Computed values

r2SCAN run on Au₂Ti [I4/mmm] finished: volume = 16.9 Å³/atom; vs observed: volume = 16.74 Å³/atom (diffraction)
PBEsol run on ordered Hg₀.₈Zn₀.₂S₀.₈Se₀.₂ [R3m] finished: volume = 24.7 Å³/atom
r2SCAN run on InGaAl2N4 [P-42m], at 5 GPa finished: volume = 11.5 Å³/atom
optB88-vdW run on PtSeTe [P3̄m1], uniaxially strained by -2.25% along [11̄00] finished: volume = 24.0 Å³/atom
vdW-DF-C09 run on ordered Ga₀.₅Al₀.₅Sb [C2/m] finished: volume = 30.0 Å³/atom
TM run on SZr [P4/nmm], biaxial ε∥ = -1.6%, (110) plane finished: volume = 17.2 Å³/atom; vs observed: unstrained SZr (P4/nmm): volume = 19.88 Å³/atom (diffraction)
AM05 run on Pd₂V [Immm], uniaxially strained by -2.4% along [001] finished: volume = 13.7 Å³/atom; vs observed: unstrained Pd2V (Immm): volume = 14.18 Å³/atom (diffraction)
AM05 run on BiGa₂Sb [P4̄m2] finished: volume = 30.3 Å³/atom
PBEsol run on CsZn4Bi3 [P4/mmm] finished: volume = 28.7 Å³/atom
r2SCAN run on C₂VW [P31m] finished: volume = 10.5 Å³/atom
r2SCAN run on CdZn3S4 [Amm2] finished: volume = 20.9 Å³/atom
HSE06 run on Ag₂AlSr [R3m] finished: volume = 25.9 Å³/atom
r²SCAN+D3(BJ) run on CuSiY [Cmcm] finished: volume = 18.3 Å³/atom; vs observed: CuSiY (P63/mmc): volume = 18.49 Å³/atom (diffraction)
MACE-MPA-0 (machine-learned potential) run on CaOSZn [P6₃mc] finished: volume = 17.7 Å³/atom
PET-OMat-S (machine-learned potential) run on BiGaInN [Pmn2₁] finished: volume = 23.1 Å³/atom
r²SCAN+rVV10 run on MgHfPd2 [Cmmm] finished: volume = 17.2 Å³/atom